Formula, Symmetry, Case, Theory, Remark, Result, measured
rhombohedral Sb5Ga3N4As4, R3m, lattice parameters set to In5Ga3N4As4 values, r²SCAN, -, density of states within about 0.4 eV of the Fermi level 0.247 states/eV per atom, -
C4N5Se3, P-1, "+2% biaxial strain in the (001) plane, other dimensions held", r2SCAN+D3(BJ), "doubtful: the average over energy may be far from the value at the Fermi level itself, and can even change the other way", density of states within about 0.4 eV of the Fermi level 0.195 states/eV per atom, -
trigonal Sn3Ta2SSe9, P3m1, -, LAK, -, density of states within about 0.4 eV of the Fermi level 0.266 states/eV per atom, -
Nb2AlW12, I4/m, +4.5% shear strain between [110] and [001], r²SCAN, -, density of states within about 0.4 eV of the Fermi level 0.542 states/eV per atom; energy relative to the unstrained cell 11.79 meV/atom; shear stress 5.259 GPa, -
cubic Zr15Ru, Pm-3m, -, r²SCAN, -, density of states within about 0.4 eV of the Fermi level 1.345 states/eV per atom, -
rhombohedral Cu4In3Sn3Sb2, R3m, lattice parameters set to Au4In3Sn3Sb2 values, LDA, -, density of states within about 0.4 eV of the Fermi level 0.481 states/eV per atom, -
hexagonal TiW2AlC2, P63/mmc, "(0001) biaxial strain, ε∥ = +3%, ε⊥ = 0", PBEsol, -, "density of states within about 0.4 eV of the Fermi level 0.461 states/eV per atom; energy relative to the unstrained cell 37.71 meV/atom; mean in-plane stress, positive in tension 15.63 GPa", -
monoclinic RuBi2O6, C2/m, "biaxial ε∥ = +1.6%, (100) plane", mTASK, -, density of states within about 0.4 eV of the Fermi level 0.250 states/eV per atom, -
monoclinic TiV3O8, Pm, sheared by +2.4% between the [100] and [010] axes, PBEsol, -, density of states within about 0.4 eV of the Fermi level 0.360 states/eV per atom; spin polarisation near the Fermi level 73.33 %; largest spin moment on one atom 1.066 μB; energy relative to the unstrained cell 0.676 meV/atom; shear stress 0.572 GPa, -
orthorhombic W2NiPt, Cmcm, -, HSE06, -, density of states within about 0.4 eV of the Fermi level 0.578 states/eV per atom, -
orthorhombic Si2CGe, Cmm2, under uniaxial strain of +2% in the [001] direction, LDA, -, density of states within about 0.4 eV of the Fermi level 0.059 states/eV per atom, -
orthorhombic Ti6W5Ru, Immm, -, MS0, -, density of states within about 0.4 eV of the Fermi level 1.261 states/eV per atom, -
orthorhombic Pd6AuCu2Sn3, Pmmm, "biaxial ε∥ = -0.75%, (010) plane", PBEsol, -, "density of states within about 0.4 eV of the Fermi level 0.441 states/eV per atom; energy relative to the unstrained cell 0.802 meV/atom; mean in-plane stress, positive in tension -1.112 GPa", -
orthorhombic Fe3Ir13, Amm2, -, r2SCAN+rVV10, -, density of states within about 0.4 eV of the Fermi level 0.884 states/eV per atom; spin polarisation near the Fermi level 0.92 %; largest spin moment on one atom 3.250 μB, -
monoclinic La8P2Te4SeS, C2/m, -, r2SCAN+SOC, -, density of states within about 0.4 eV of the Fermi level 0.446 states/eV per atom, -
tetragonal LiFe2B2, I4/mmm, -, HSE06, -, density of states within about 0.4 eV of the Fermi level 0.290 states/eV per atom; largest spin moment on one atom 2.425 μB, -
rhombohedral PuO, R-3m, under uniaxial strain of +0.8% in the [1-100] direction, PBEsol, doubtful, density of states within about 0.4 eV of the Fermi level 1.678 states/eV per atom, -
trigonal WHfS2Te2, P-3m1, pressurized to 3 GPa, rev-vdW-DF2, -, density of states within about 0.4 eV of the Fermi level 0.431 states/eV per atom, -
tetragonal Co2PtNi2Al5, P4/mmm, -, PBEsol, -, density of states within about 0.4 eV of the Fermi level 0.469 states/eV per atom; energy relative to the P4mm order with 9% unlike pairs 1.090 meV/atom, -
orthorhombic MnCo5Tl6, Cmmm, -, PBEsol, -, density of states within about 0.4 eV of the Fermi level 0.986 states/eV per atom; spin polarisation near the Fermi level -41.60 %; largest spin moment on one atom 3.569 μB, -
rhombohedral Pt6Al8Si, R-3, -, SCAN+rVV10, -, density of states within about 0.4 eV of the Fermi level 0.175 states/eV per atom, -
Zr2MnCu, P4/mmm, P4/mmm order with 33% unlike pairs, LDA, -, density of states within about 0.4 eV of the Fermi level 0.940 states/eV per atom, -
Heusler NbCo2Al, Fm-3m, 120° spin spiral, LDA, -, density of states within about 0.4 eV of the Fermi level 1.081 states/eV per atom; largest spin moment on one atom 0.351 μB; energy relative to the parallel start 32.80 meV per Co atom, NbCo2Al (Fm-3m): ordered moment 0.67 μB (for Co)
monoclinic CaGaP2O8, C2/m, -, PBEsol, -, density of states within about 0.4 eV of the Fermi level 0.566 states/eV per atom, -
Mo11Cr, Cmmm, on the lattice of V11Cr, PBEsol, -, density of states within about 0.4 eV of the Fermi level 0.612 states/eV per atom, -
monoclinic TaNi2Mo8, C2/m, -, r²SCAN, -, density of states within about 0.4 eV of the Fermi level 0.930 states/eV per atom, -
Nb4Si2BC, P312, -, r²SCAN, -, density of states within about 0.4 eV of the Fermi level 0.375 states/eV per atom, -
tetragonal BaSrCo4P8, P4/mmm, "(001) biaxial strain, ε∥ = +3%, ε⊥ = 0", TM, -, density of states within about 0.4 eV of the Fermi level 0.578 states/eV per atom, -
monoclinic ordered NiSe1.5S0.5, C2/m, "biaxial ε∥ = +0.75%, (010) plane", LDA, -, density of states within about 0.4 eV of the Fermi level 0.494 states/eV per atom, -
rhombohedral TaIr3O8, R-3, -, HSE06, -, density of states within about 0.4 eV of the Fermi level 0.294 states/eV per atom, -
HfZr3Pb2As2, P-3m1, P-3m1 order with 0% unlike pairs, r2SCAN+rVV10+SOC, -, density of states within about 0.4 eV of the Fermi level 0.662 states/eV per atom, -
monoclinic ordered Zn0.25Hg0.75P2, C2/m, "biaxial ε∥ = -0.75%, (100) plane", HSE06+D3(BJ), -, density of states within about 0.4 eV of the Fermi level 0.139 states/eV per atom, -